DFT results

MnGeBr₄ (space group C2/m, No. 12)
functional: rVV10
net magnetic moment: 0.83 μB/atom

Al₃Fe₄ (space group I4/mmm, No. 139)
functional: HLE17
net magnetic moment: 1.29 μB/atom

CaFe2O4-type V₂CaO₄
functional: r2SCAN meta-GGA
net magnetic moment: 0.57 μB/atom

NiUP₂ (space group P4/nmm, No. 129)
functional: DFT (PBEsol)
net magnetic moment: 0.27 μB/atom

FeCuAl (space group P4/nmm), spins 90° spiral
functional: DFT (PBEsol)
net magnetic moment: 0.00 μB/atom

CsCl-type CoSi (space group Pm-3m), -1.6% uniaxial strain along [001]
functional: WC
net magnetic moment: 0.24 μB/atom

L12 Pt₃Cr (space group Pm3̄m, No. 221)
functional: HSE12s
net magnetic moment: 0.82 μB/atom
observed: net moment 0.63 μB/atom (from the magnetisation, on an annealed alloy)

FrMnBi (space group P4/nmm)
functional: DFT (PBEsol)
net magnetic moment: 0.00 μB/atom

Al₃CrCd₂O₈ (space group R3̄m, No. 166)
functional: HLE17
net magnetic moment: 0.21 μB/atom

MoNi7 (space group Fm-3m)
functional: DFT (PBEsol)
net magnetic moment: 0.16 μB/atom

MnBa₃Sb₂O₆ (space group P3̄m1, No. 164), at 6 gigapascals
functional: DFT-LDA
net magnetic moment: 0.36 μB/atom

GaNiPdMn (space group I4̄m2, No. 119), (001)-plane biaxial strain: -1%
functional: SCAN
net magnetic moment: 1.06 μB/atom

CrRaS₂ (space group P4/nmm, No. 129), (001)-plane biaxial strain: +4.5%
functional: HSE06 hybrid DFT
net magnetic moment: 1.00 μB/atom

AlCu₃Co₄ (space group Cm, No. 8)
functional: LDA (VWN)
net magnetic moment: 0.60 μB/atom

NbCrSr₂O₆ (space group C2/m, No. 12), ferromagnetic (001) sheets with alternating magnetization
functional: HSE06 hybrid DFT
net magnetic moment: 0.00 μB/atom

ErRu2GaC (space group Cmcm)
functional: r2SCAN meta-GGA
net magnetic moment: 0.64 μB/atom